{"formula": "(100) O4 Ti1 W1 surface", "sg": "I-4m2", "case": "thickness t = 3.9 Å", "xc": "GGA-PBE", "DOS near EF (about ±0.2 eV) [states/eV per atom]": 0.509}
{"formula": "Hf2CN", "sg": "P4/mmm", "case": "(110) surface, 4.5 Å film", "xc": "GGA-PBE", "DOS near EF (about ±0.2 eV) [states/eV per atom]": 0.256}
{"formula": "(001) alpha-tungsten silicide surface", "case": "thickness t = 3.9 Å", "xc": "rev-vdW-DF2", "DOS near EF (about ±0.2 eV) [states/eV per atom]": 1.090}
{"formula": "4H-Ag", "sg": "P63/mmc", "case": "(0001) surface, 7.0 Å film", "xc": "r²SCAN", "DOS near EF (about ±0.2 eV) [states/eV per atom]": 0.286}
{"formula": "(110) rock-salt titanium(III) nitride surface", "sg": "Fm-3m", "case": "thickness t = 7.5 Å", "xc": "LDA", "DOS near EF (about ±0.2 eV) [states/eV per atom]": 0.524}
{"formula": "TiMo", "sg": "Cmmm", "case": "(100) surface, 10.9 Å film", "xc": "GGA-PBE", "DOS near EF (about ±0.2 eV) [states/eV per atom]": 1.252}
{"formula": "Ni1 Ru1", "sg": "R-3m", "xc": "PW91", "DOS near EF (about ±0.2 eV) [states/eV per atom]": 1.417}
{"formula": "(001) C3 Sc1 Zr2 surface", "sg": "I4/mmm", "case": "thickness t = 20.8 Å", "xc": "LDA", "DOS near EF (about ±0.2 eV) [states/eV per atom]": 0.400}
{"formula": "FeRu3", "sg": "P63/mmc", "xc": "r²SCAN", "DOS near EF (about ±0.2 eV) [states/eV per atom]": 0.837}
{"formula": "HfPtSi2", "sg": "Pmn21", "xc": "GGA-PBE", "DOS near EF (about ±0.2 eV) [states/eV per atom]": 0.302}
{"formula": "(100) FeB-type hafnium monosilicide surface", "sg": "Pnma", "case": "thickness t = 6.9 Å", "xc": "r2SCAN+rVV10", "DOS near EF (about ±0.2 eV) [states/eV per atom]": 0.407}
{"formula": "(100) Mg1 Pb1 surface", "sg": "C2/m", "case": "thickness t = 11.0 Å", "xc": "GGA-PBEsol", "remark": "doubtful", "DOS near EF (about ±0.2 eV) [states/eV per atom]": 0.465}
{"formula": "hcp Ru", "sg": "P63/mmc", "case": "(10-10) surface, 9.3 Å film", "xc": "GGA-PBEsol", "DOS near EF (about ±0.2 eV) [states/eV per atom]": 1.309}
{"formula": "Sr", "sg": "Im-3m", "xc": "GGA-PBEsol", "DOS near EF (about ±0.2 eV) [states/eV per atom]": 1.116, "avg. Fermi velocity vF [10⁵ m/s]": 2.903}
{"formula": "Al2Cu", "sg": "C2/m", "case": "(001) surface, 18.0 Å film", "xc": "r2SCAN+rVV10", "DOS near EF (about ±0.2 eV) [states/eV per atom]": 0.329}
{"formula": "PtSi4", "sg": "P4/nbm", "case": "(101) surface, 7.3 Å film", "xc": "BLYP", "DOS near EF (about ±0.2 eV) [states/eV per atom]": 0.304}
{"formula": "Bi1 C2 V1", "sg": "P3m1", "xc": "vdW-DF-cx", "DOS near EF (about ±0.2 eV) [states/eV per atom]": 0.499}
{"formula": "Co1 Fe2 Ni1", "sg": "P4/mmm", "xc": "r²SCAN", "DOS near EF (about ±0.2 eV) [states/eV per atom]": 0.967, "avg. Fermi velocity vF [10⁵ m/s]": 3.154, "electron spin polarization in an energy window around EF [%]": -71.63, "maximum local spin moment [μ_B]": 2.999}
{"formula": "alpha-tungsten monoboride", "sg": "I41/amd", "xc": "r²SCAN", "DOS near EF (about ±0.2 eV) [states/eV per atom]": 0.290}
{"formula": "C1 Ge4 Sn1", "sg": "P3m1", "xc": "optB88-vdW", "DOS near EF (about ±0.2 eV) [states/eV per atom]": 0.165}
{"formula": "Mo1 Ta6", "sg": "C2/m", "xc": "RPBE", "DOS near EF (about ±0.2 eV) [states/eV per atom]": 1.077}
{"formula": "WMoAs2I2", "sg": "Pm", "case": "sheet, 2 layers", "xc": "PBE+D3(BJ)", "DOS near EF (about ±0.2 eV) [states/eV per atom]": 0.414}
{"formula": "Mn3Si", "sg": "Fm-3m", "xc": "r²SCAN", "DOS near EF (about ±0.2 eV) [states/eV per atom]": 0.843, "avg. Fermi velocity vF [10⁵ m/s]": 2.194, "electron spin polarization in an energy window around EF [%]": 27.65, "maximum local spin moment [μ_B]": 2.858, "observed": "ordered moment 0.19 μB (single crystal, for Mn, single-crystal neutron diffraction)"}
{"formula": "Ni2 Pt1", "case": "(001) film, approximately 12 Å thick, {110} in cubic notation, with palladium replacing the outermost nickel", "xc": "GGA-PBE", "DOS near EF (about ±0.2 eV) [states/eV per atom]": 1.528, "electron spin polarization in an energy window around EF [%]": -46.97, "maximum local spin moment [μ_B]": 0.736}